Calculated properties

Formula, Symmetry, Case, Method, Remark, Result, experiment
Pd4Au (001) surface, No. 71, 13.9 Å film, HSE06, doubtful: it includes the strain energy of another functional's geometry, surface energy 1.60 J/m2, -
YB6, No. 221, "fluorine substitutional on boron, 1 in 24", HISS, -, density of states within about 0.4 eV of the Fermi level 0.099 states/eV per atom, -
LaZnGe, No. 119, -, MACE-MPA-0 (machine-learned potential), -, volume 23.5 Å³/atom, -
CdSnZnO3, P21/m, "neutral Cd-on-Sn antisite, 24-atom cell", r²SCAN+D3(BJ), -, mean outward shift of the defect site's first shell of neighbours 0.138 Å; largest shift of a host atom 0.467 Å, -
NiSi (010) surface, No. 59, 9.8 Å film, GGA-PBEsol, -, surface energy 1.94 J/m2, -
Y2Rh2In, No. 71, -, HSE06, doubtful: it includes the strain energy of another functional's geometry, formation energy -0.96 eV/atom, -
CoPd3Zr2Si4, No. 21, -, MS-B86bl, -, volume 15.2 Å³/atom, -
Cu8Ge (100) surface, No. 139, 7.6 Å film, LDA, -, density of states within about 0.2 eV of the Fermi level 0.345 states/eV per atom, -
Ti3RhCo2Ir6, No. 10, -, GGA-PBEsol, -, formation energy -0.63 eV/atom, -
LaCuIrGe2, I-4m2, "Co substituting for Ir, 1 in 5", r²SCAN+rVV10, -, density of states within about 0.4 eV of the Fermi level 0.566 states/eV per atom; spin polarisation near the Fermi level -3.17 %; net spin moment of the cell 1.634 μB; largest spin moment on one atom 1.662 μB, -
TiTaCo4Pt2, Pmm2, "neutral Co-on-Pt antisite (next to 6 Co, 2 Pt and 4 Ta), 32-atom cell", r²SCAN, doubtful, density of states within about 0.4 eV of the Fermi level 0.475 states/eV per atom; spin polarisation near the Fermi level -71.57 %; net spin moment of the cell 12.06 μB; largest spin moment on one atom 1.658 μB, -
CaCo2As2, P4/nmm, "(100) surface, 4.0 Å film", LDA, doubtful: it includes the strain energy of another functional's geometry, surface energy 1.20 J/m2, -
Cs2MnBr6, No. 225, -, r²SCAN+rVV10, -, calculated band gap 0.72 eV, -
Pd3Cu (0001) surface, No. 194, 11.1 Å film, PBEsol+SOC, -, work function 5.26 eV, -
ζ′-Au5Sn, -, -, HSE06, -, volume 18.4 Å³/atom, volume = 17.88 Å³/atom (diffraction)
Y2CrMoCSi2 (010) surface, No. 8, 5.6 Å film, HSE06, doubtful: it includes the strain energy of another functional's geometry, surface energy 1.82 J/m2, -